DFT results

[DFT (LDA)] perovskite barium tin oxide: theoretical smallest direct gap = 1.659 eV [measured: smallest direct gap 3.57 eV (cubic perovskite, single crystal, 300 K, STEM-EELS)]
[DFT (LDA)] ordered W0.5Mo0.5SeTe [P3m1], 1.5 GPa: theoretical smallest direct gap = 1.226 eV
[WC] 2H-gallium(III) arsenide, under uniaxial strain of +1.5% in the [0001] direction (remark: doubtful: the gap is so narrow that the bands may be crossed or inverted): theoretical smallest direct gap = 0.128 eV [measured: unstrained GaAs (F-43m): band gap 1.43 eV (bulk)]
[DFT (LDA)] Sr2AlBiO6 [Fm-3m], 6 GPa: theoretical smallest direct gap = 0.555 eV
[DFT-HSE06] ordered Sc0.5In0.5N [P4/mmm], under uniaxial strain of -1% in the [100] direction: theoretical smallest direct gap = 2.085 eV
[GW (G₀W₀@PBE)] rock salt strontia [Fm-3m], 4 GPa: theoretical smallest direct gap = 5.015 eV [measured: SrO (NaCl type, Fm-3m) at ambient pressure: smallest direct gap 5.79 eV (single crystal, 2 K, direct gap at X point)]
[r²SCAN0] vacancy-ordered double perovskite rubidium hexabromostannate [Fm-3m]: theoretical smallest direct gap = 3.278 eV
[vdW-DF2] Cd2SSe [R3m], +5.4% shear strain between [11-20] and [0001]: theoretical smallest direct gap = 0.272 eV
[HSE06@PBE] ordered SnS1.6Se0.4 [P-3m1], P-3m1 ordering, 20% unlike pairs: theoretical smallest direct gap = 1.956 eV
[DFT-r2SCAN] KScSn2O6 [P4/mmm]: theoretical smallest direct gap = 2.563 eV
[PBE0@PBE] La2YLuO6 [Pm], -3% uniaxial strain along [001], other dimensions held: theoretical smallest direct gap = 6.910 eV
[DFT-PBE] Sn2PbTe3 [P-3m1]: theoretical smallest direct gap = 0.269 eV
[r²SCANh] MgScSe2I [I-4m2]: theoretical smallest direct gap = 2.894 eV
[TASK] MgLaLuO4 [I4mm], at 9 GPa: theoretical smallest direct gap = 4.303 eV
[HSE06@PBE] HfWO5 [Pmn2_1]: theoretical smallest direct gap = 2.500 eV
[GW (G₀W₀@PBE)] ordered CdSe0.5Te0.5 [P3m1], +3% (0001) biaxial strain: theoretical smallest direct gap = 0.694 eV
[DFT-HSE06] SnPtSe4, two-dimensional crystal, at the lattice parameters of SnPtS4: theoretical smallest direct gap = 1.786 eV
[DFT-r2SCAN] MgZn2O3 [P6_3mc], at the lattice parameters of CdZn2O3: theoretical smallest direct gap = 1.600 eV [measured: MgZn2O3 (alloy, P63mc): band gap 3.99 eV (film, optical transmission)]
[PBE0@PBE] Rb2HfI6 [Fm-3m]: theoretical smallest direct gap = 3.986 eV
[r²SCAN0] ordered WS1.25Se0.75 [Pm], Pm ordering, 40% unlike pairs: theoretical smallest direct gap = 2.677 eV
[DFT-PBE] ordered Cd0.4Mg0.6O [I-4m2]: theoretical smallest direct gap = 0.954 eV
[HSE06@PBE] AlB5N3Sb3 [C2]: theoretical smallest direct gap = 1.450 eV
[PBEsol+D3(BJ)] zinc blende ZnS [F-43m]: theoretical smallest direct gap = 2.075 eV [measured: band gap 3.6 eV (sphalerite)]
[DFT-r2SCAN] LiAgF4 [P2_1/c]: theoretical smallest direct gap = 2.018 eV